Calculated properties

| crystal | symmetry | system | experimental value | method | average volume per atom [Å^3/atom] |
|---|---|---|---|---|---|
| InAl3BAs5 | R3m | - | - | PBEsol | 22.0 |
| CrB-type nickel monoboride | - | - | volume 8.02 Å³/atom (diffraction) | TM | 7.8 |
| chalcopyrite AgGaSe2 | I-42d | at 3 GPa | AgGaSe2 (I-42d) at ambient pressure: volume 24.26 Å³/atom (diffraction) | B3PW91 | 24.1 |
| Heusler Co2FeSi | - | - | - | MACE-MPA-0 (machine-learned potential) | 11.1 |
| hexagonal diamond silicon | P63/mmc | (10-10) plane strained biaxially by +1.5% | unstrained Si (Fd-3m): volume 20.02 Å³/atom (diffraction) | PBEsol | 20.5 |
| MgTlAsCl6 | P312 | - | - | rMS-RPBEl | 31.6 |
| MgIn2GeN4 | I-42m | - | - | HSE06 | 13.5 |
| plattnerite (lead dioxide) | - | - | volume 13.88 Å³/atom (diffraction) | r2SCAN+SOC | 14.3 |
| ordered PbHf0.5Zr0.5O3 | P1 | under an applied pressure of 1.5 GPa | - | PBEsol | 14.0 |
| VIrPb | F-43m | - | - | HSE06 | 19.2 |
| CaAu2Si2 | I4/mmm | - | volume 18.70 Å³/atom (diffraction) | PET-OMat-S (machine-learned potential) | 19.4 |
| MnIr2 | Cmmm | uniaxial [010] strain of +2.4% | - | HSE06 | 14.3 |
| LiO (lithium peroxide) | P-62m | under an applied pressure of 6 GPa | LiO (P63/mmc) at ambient pressure: volume 8.47 Å³/atom (diffraction) | PBEsol | 7.6 |
| B3AlP3As | Amm2 | under an applied pressure of 4.5 GPa | - | r2SCAN | 13.9 |
| Sc5Y3N8 | P4mm | - | - | r2SCAN | 12.7 |
| ZrO2 (zirconia) | P42/nmc | (100) plane strained biaxially by -2% | unstrained ZrO2 (P42/nmc): volume 11.16 Å³/atom (diffraction) | r2SCAN | 11.0 |